First-principles data

Formula  Space group  Case  experimental value  Theory  Remark  WF [eV]
TiVGe2  Imm2  (100) surface, 4.8 Å film  -  PBEsol  -  3.94
W2Ga5  P4/mbm  (100) surface, 9.1 Å film  -  r2SCAN+rVV10  -  4.57
CoRu  -  thin (001)-oriented layer, t ≈ 12 Å, outermost Ru atoms replaced with Al  -  PBEsol  -  4.73
Ge2Sb2Te5  Cm  (010) surface, 9.0 Å film  Ge2Sb2Te5 (metastable rock salt, Fm-3m): work function 5.1 eV (film, (111) face, laser photoemission)  PBEsol  -  4.69
GeSb2SeTe3  R3m, rhombohedral  2D slab, 2-layer stack  -  LDA  doubtful  5.24
NiAs-type CrTe  P63/mmc, hexagonal  (11-20) surface plane, 8.1 Å thick  -  PBEsol  -  4.30
marcasite-type RuAs2  Pnnm  (100) surface, 13.6 Å film  -  LDA  -  5.00
IrPt  C2/m, monoclinic  (100) surface plane, 9.0 Å thick  -  rev-vdW-DF2  -  5.86
FeCoNi  -  thin (001)-oriented layer, thickness t ≈ 12 Å (ordered-cell indices)  -  PBE  -  4.99
GeBiSbSe4  R3m, rhombohedral  2D slab, 2-layer stack  -  LDA  doubtful  4.51
orthorhombic PtSi  Pnma, orthorhombic  (100) surface plane, 11.3 Å thick  PtSi (Pnma): work function 4.97 eV  RPBE  -  4.78
MnCo3  P4/mmm, tetragonal  (110) surface plane, 3.9 Å thick  -  PBEsol  -  4.88